Calculated properties

Within r2SCAN, Hf3Zr2MnGaSb2 (Amm2) (spins alternating (100) planes) is found to have a cell volume per atom of 21.4 Å^3/atom.

tetragonal VPd (P4/mmm, No. 123) was studied in PBEsol, where its density of states N(E) averaged over approximately E_F ± 0.4 eV equals 0.988 states/eV per atom, its G_VRH equals 106.2 GPa, its VRH Young's modulus equals 275.0 GPa, its c11 equals 439.1 GPa, its c12 equals 74.07 GPa and its c13 equals 154.3 GPa.

CoRu2PdGe4 (Pm) was studied in PBEsol, where its heat of formation equals -0.34 eV per atom.

Within r2SCAN+D3(BJ), W2TaSe6 (Cm) is found to have a density of states N(E) averaged over approximately E_F ± 0.2 eV of 0.359 states/eV per atom.

Within TASK, tetragonal InAl4AsSb4 (I-4, No. 82) (under 1 GPa pressure) is found to have a theoretical bandgap of 2.06 eV.

Within HSE06+D3(BJ), monoclinic C4HClN2S2 (P21/c, No. 14) (under 1 GPa pressure) is found to have a theoretical smallest direct gap of 2.326 eV.

Within HSE06, TiV2Cr (Fm-3m) is found to have a heat of formation of 0.39 eV per atom.

Within r2SCAN, trigonal NbV5 (P-3m1, No. 164) ([0001] axis strained uniaxially by -1%) is found to have a theoretical bandgap of 0.00 eV.

tetragonal LaAu2Zn2 (I4/mmm, No. 139) was studied in HSE06, where its bulk modulus B_0 equals 85 GPa.

rhombohedral Ba2SrIn3Si3H3 (R3, No. 146) was studied in MS1, where its theoretical smallest direct gap equals 1.192 eV.

Within r2SCAN, monoclinic H2V2O5 (C2/m, No. 12) (-2.4% (001) biaxial strain) is found to have a density of states N(E) averaged over approximately E_F ± 0.2 eV of 0.217 states/eV per atom, a spin polarisation of the electronic states near the Fermi level of 100 %, a largest local magnetic moment (spin contribution) of 1.061 μ_B, an elastic strain energy of 11.27 meV atom⁻¹ and a direction-averaged in-plane stress σ_ip (positive for tension) of -7.785 GPa.

monoclinic NbOBrI2 (C2/m, No. 12) (-0.5% (010) biaxial strain) was studied in rev-vdW-DF2, where its theoretical smallest direct gap equals 0.737 eV.

monoclinic CuSn2Sb3 (Cm, No. 8) was studied in r2SCAN, where its cell volume per atom equals 31.6 Å^3/atom.

When RbZn4P3 (P4/mmm) is measured, the volume is 20.74 Å³/atom (200 K, diffraction). rhombohedral RbZn4P3 (R-3m, No. 166) was studied in MACE-MPA-0 (machine-learned potential), where its cell volume per atom equals 21.4 Å^3/atom.

tetragonal MoFe2Pt3 (P4/mmm, No. 123) (-0.8% (001) biaxial strain) was studied in EAM (force field), where its cell volume per atom equals 13.8 Å^3/atom.

Within WC, rhombohedral Ti2VNi3 (R-3m, No. 166) (using the Zr2VNi3 cell parameters) is found to have a density of states N(E) averaged over approximately E_F ± 0.2 eV of 1.527 states/eV per atom.